PBEsol+DMFT gives W₄V (R3̄m) a largest long-lived d-shell local moment in the paramagnetic state of 0.068 μ_B, a largest instantaneous d-shell magnetic moment of 1.788 μ_B and a quasiparticle mass enhancement of 1.066.
optPBE-vdW predicts that Sn₂AgAuBa (F222) has a V/N of 27.8 Å³ per atom.
HSE06 gives GaInAlBAs₄ (Pm) (P = 3 GPa) a calculated direct band gap of 1.087 eV.
PBEsol predicts that ordered Zr₀.₂₅Ti₀.₇₅C (I4/mmm) has a mean density of states in a window of roughly ±0.2 eV centred on E_F of 0.149 states/eV per atom.
PBEsol predicts that InAlLa₂Ba₄O₂ (I4/mmm) has a bulk modulus B_0 of 45 GPa.
revPBE0 gives CdP2 (I4122) a calculated bandgap of 2.05 eV. Measurements on CdP2 (P43212) find a band gap of 2.06 eV (single crystal, 300 K).
r2SCAN predicts that Hf2V3Co (R-3m) has a 300 K lattice-scattering resistivity in the basal plane of 37.93 μΩ cm, a phonon-limited resistivity along the c axis at 300 K of 28.29 μΩ cm, an e-ph coupling constant of 0.227 and an average distance an electron travels between collisions at 300 K of 7.987 nm.
r2SCAN predicts that Al₂Ga₂BAs₅ (R3m) (+1.5% biaxial strain parallel to (101̄0)) has a c-axis length of 48.68 Å, a ρ of 4.470 g/cm^3, an average nearest-neighbor distance of 2.342 Å, a shortest As nearest-neighbour distance of 2.080 Å, a maximum first-shell bond length around arsenic of 2.500 Å and a strain perpendicular to the (101̄0) plane of -0.875 %.